Computed values

| Formula | Symmetry | System | lab value | Method | Remark | Calculated band gap [eV] |
|---|---|---|---|---|---|---|
| bct Si | I4/mmm | pressure: 2 GPa | Si (α) at ambient pressure: band gap 1.1 eV | r²SCAN | - | 0.32 |
| H<sub>4</sub>NBr phase III | - | under uniaxial strain of +1.5% in the [100] direction, other dimensions fixed | - | MS2 | - | 4.96 |
| AlB<sub>2</sub>P<sub>3</sub> | P3m1 | pressure: 7.5 GPa | - | HSE | - | 0.00 |
| CsLaTe<sub>2</sub> | R-3m | - | - | HSEsol | - | 2.13 |
| Hf2NiAu | P4mm | on the lattice of Ti2NiAu | - | DFT-LDA | - | 0.00 |
| SrSi<sub>2</sub> | R-3m | - | SrSi2 (P4332): band gap 0.04 eV (polycrystal, electrical transport) | HISS | - | 0.00 |
| B<sub>3</sub>AlP<sub>3</sub>Sb | Cm | - | - | HSE | - | 0.92 |
| K<sub>2</sub>BiO<sub>3</sub>F | I4mm | - | - | AM05 | doubtful: the gap is so narrow that the bands may be crossed or inverted | 0.09 |